Simulation summary

Task: estimate the GGA-PBE result for NbP (P63/mmc) (NiAs-type starting geometry).
Answer: volume 16 Å³/atom

Task: estimate the GGA-PBEsol result for PtHgO2 (P21/c) (+2% uniaxial strain along [010]).
Answer: calculated band gap 0.3 eV

Q: What does GGA-PBEsol give for Hf2PtNiSn2 (R3m) (-1.5% biaxial strain in the (0001) plane)?
A: The energy relative to the unstrained cell is 7.859 meV/atom and the mean in-plane stress, positive in tension is -4.311 GPa.

Task: estimate the r²SCAN result for F2STi (P4/mmm).
Answer: calculated band gap 0.3 eV

Task: estimate the PET-OMAD-S (machine-learned potential) result for BiCl6K2Tl (Fm-3m).
Answer: lowest optical phonon at the zone centre (negative if imaginary) -63.32 cm⁻¹

Task: estimate the DFT-LDA result for CrNbSe4 (P-6m2) (remark: doubtful; without LO-TO splitting).
Answer: highest zone-center phonon 362 cm-1

Task: estimate the MACE-MPA-0 (machine-learned potential) result for F4PbSr (R-3m) (ε_biax = -2% in the (0001) plane).
Answer: energy relative to the unstrained cell 4.498 meV/atom and mean in-plane stress, positive in tension -2.108 GPa

Task: estimate the GGA-PBEsol result for Co5Fe6Pt (Pmmm).
Answer: density of states within about 0.4 eV of the Fermi level 1.001 states/eV per atom, spin polarisation near the Fermi level -68.80 % and largest spin moment on one atom 2.745 μB

Q: What does GGA-PBE give for a sheet of GeS (same cell size and shape as GeSe)?
A: The electron affinity is 3.5 eV.

Task: estimate the PBE0 result for AlBiLa2O6 (R-3).
Answer: calculated band gap 3.7 eV

Q: What does GGA-PBEsol give for a sheet of Se2W?
A: The calculated smallest direct gap is 1.674 eV.

Q: What does GGA-PBEsol give for N2VW (Amm2) (-1.5% [001] uniaxial strain)?
A: The lattice constant a is 2.813 Å, the lattice constant b is 5.487 Å, the lattice constant c is 9.535 Å, the density is 11.86 g/cm³, the mean distance to the nearest neighbour is 2.086 Å and the shortest distance from N to its first shell of neighbours is 2.071 Å.

Task: estimate the DFT-LDA result for GaIn2P3 (Imm2) (remark: without LO-TO splitting).
Answer: highest zone-center phonon 371 cm-1

Q: What does GFN1-xTB (tight binding) give for GeSi (P21/m) (ε_biax = +1% in the (001) plane)?
A: The calculated smallest direct gap is 0.327 eV.

Task: estimate the PW91 result for O5SbTa (I4mm).
Answer: electron effective mass 0.82 m_e

Task: estimate the MACE-MPA-0 (machine-learned potential) result for BaHf2O6Sr (Cmmm) (+1.5% [100] uniaxial strain).
Answer: volume 15 Å³/atom

Q: What does GGA-PBEsol give for BGaK2O4 (F-43m) (5 GPa)?
A: The lowest optical phonon at the zone centre (negative if imaginary) is -240.1 cm⁻¹.

In the lab, AlCMn3 (Pm-3m) shows a saturation moment per atom of 0.726 μB (powder, 77 K, Faraday balance).
Task: estimate the GGA-PBE result for AlCMn3 (Pm-3m) (FM spin arrangement).
Answer: magnetic moment 0.8 μB/atom

Task: estimate the GGA-PBEsol result for zincblende GaN (F-43m) (remark: doubtful: it includes the strain energy of another functional's geometry).
Answer: energy relative to the wurtzite structure 6.14 meV/atom

Q: What does MACE-MPA-0 (machine-learned potential) give for Al5PtW2 (P4/mmm)?
A: The lowest optical phonon at the zone centre (negative if imaginary) is -48.52 cm⁻¹.

In experiments on BaTiO3 (P4mm), the electron mass is 6.5 m_e (n-type).
Task: estimate the GGA-PBEsol result for rhombohedral BaTiO3 (R3m) (+1% biaxial strain in the (0001) plane).
Answer: electron effective mass 1.20 m_e

Q: What does GGA-PBEsol give for layered perovskite Nb2O7Sr2 (Cmc21) (ε_biax = -1% in the (100) plane)?
A: The energy relative to the unstrained cell is 1.676 meV/atom and the mean in-plane stress, positive in tension is -1.677 GPa.

Q: What does WC give for ClILi6O2 (P4/mmm) (remark: doubtful: it includes the strain energy of another functional's geometry)?
A: The formation energy is -1.7 eV/atom.

Task: estimate the GGA-PBE result for GaH2O4Y (Pm) (ε_biax = -3% in the (001) plane).
Answer: hole mass (harmonic mean over directions) 1.732 m_e, energy relative to the unstrained cell 12.02 meV/atom and mean in-plane stress, positive in tension -6.397 GPa